| crystal | symmetry | case | theory | remark | result | observed |
|---|---|---|---|---|---|---|
| Ga2AlAs3 | P3m1, no. 156 | (11-20) facet, film thickness 8.0 Å | PBEsol | - | average nearest-neighbour interatomic distance 2.446 Å; slab thickness between the outermost nuclei 6.560 Å; shortest interatomic distance d_min 2.431 Å | - |
| alpha-cristobalite SiO2 | P41212 | (001) surface, 7.1 Å film | HSEsol | - | calculated bandgap 5.2 eV | bulk SiO2 (phase not stated): band gap 9.0 eV (300 K) |
| monoclinic NaOH | P21/m | neutral Na vacancy, 24-atom cell, from the pure elements | TPSS | doubtful: it includes the strain energy of another functional's geometry | E_f 3.8 eV | - |
| MoFe2B4 | Immm, no. 71 | (0 0 1) facet, film thickness 18.8 Å | PBEsol | - | γ_surf 2.7 J/m^2 | - |
| HfSnS2Se2 | Pm, no. 6 | two-dimensional (2D) nanosheet, 1-layer slab | PBE+D3(BJ) | - | E_form -0.8 eV per atom | - |
| ordered ZnGa0.5AlIn0.5O4 | C2/m, no. 12 | - | HSE06@PBE | - | calculated bandgap 3.9 eV | - |
| 10H-PbI2 | - | two-dimensional (2D) nanosheet, N = 2 layers | r2SCAN+D3(BJ) | - | calculated bandgap 2.9 eV | PbI2 (R-3m): band gap 2.98 eV (film, 1 layer, scanning tunnelling spectroscopy) |
| ZnInGaTe4 | I-4 | - | LDA | - | cell volume per atom 30 Å³ per atom | - |
| Na4Ta3SbO12 | P-1 | - | HSE06@PBE | - | calculated bandgap 4.4 eV | - |
| HfSn3S8 | C2/m, no. 12 | two-dimensional (2D) nanosheet, N = 2 layers | PBE+D3(BJ) | - | calculated bandgap 0.8 eV | - |
| 4H-Ge | P6_3/mmc, no. 194 | (0001) facet, hydrogen-terminated film, 13.1 Å thick | SCAN | - | VBM depth below vacuum 4.5 eV | - |
| SnPtSe4 | P2/m, no. 10 | two-dimensional (2D) nanosheet, N = 4 layers | LDA | - | electron affinity χ 5.1 eV | - |
| rock-salt NbC | Fm-3m, no. 225 | (0 0 1) facet, film thickness 6.7 Å | PBEsol | doubtful: it includes the strain energy of another functional's geometry | γ_surf 1.6 J/m^2 | NbC (Fm-3m): mean surface energy 2.35 J/m² |
| ordered Ge0.5Si0.5O2 | C222_1, no. 20 | P atom occupying an O lattice site (PO) (site 1 of 2), substitution level 1/16 | PBE | - | energy of substitution 5.1 eV | - |
| ferroelectric orthorhombic HfO2 | - | N atom occupying an O lattice site (NO) (3-fold site), 6.25% N-doped | PBEsol | - | length of lattice vector a 5.203 Å; b 5.011 Å; cell length c 5.044 Å; mean dopant-site bond length (CN = 3) 2.133 Å; change in cell volume per atom 0.682 % | - |
| Hg6S3Se2Te | P3m1, no. 156 | neutral vacant S site (VS) (site 3 of 3), 36-atom host supercell, chemical potentials taken from the elemental phases | PET-OMAD-S+D3(BJ) (machine-learned potential) | - | E_f 1.5 eV | - |
| NiSnAs2 | R3m, no. 160 | - | optB88-vdW | - | near-Fermi-level density of states (DOS, window half-width ≈ 0.2 eV) 0.627 states/eV per atom; ⟨v_F⟩ 5.129 10⁵ m/s | - |
| BaSrF4 | R-3m | - | LDA | doubtful | directional harmonic mean hole mass ⟨1/m_h*⟩⁻¹ 3.985 m_0 | - |
| ordered Hf0.5Zr0.5 | P-6m2, no. 187 | (11-20) facet, film thickness 7.9 Å | PBE | - | E_vac − E_F 3.1 eV | - |
| ordered Mg0.5Zn0.5O | Cmmm, no. 65 | (1 0 0) facet, film thickness 7.8 Å | rigid-ion Morse (force field) | - | γ_surf 2.9 J/m^2 | - |
| Ga2TeSe | R3m | sheet, 1 layer | SevenNet-0+D3(BJ) (machine-learned potential) | - | E_form -0.4 eV per atom | - |
| MnFeTe2 | P-3m1 | (10-10) surface, 14.1 Å film | PBEsol | - | net magnetic moment μ 1.2 μ_B/atom | - |
| GeBiSbTe4 | Pm, no. 6 | two-dimensional (2D) nanosheet, 1-layer slab | r2SCAN | doubtful | electron affinity χ 4.8 eV | - |
| AgCuNiAl | F-43m, no. 216 | Ge atom occupying an Al lattice site (GeAl), substitution level 1/8 | PET-OMAD-S (machine-learned potential) | - | energy of substitution 0.7 eV | - |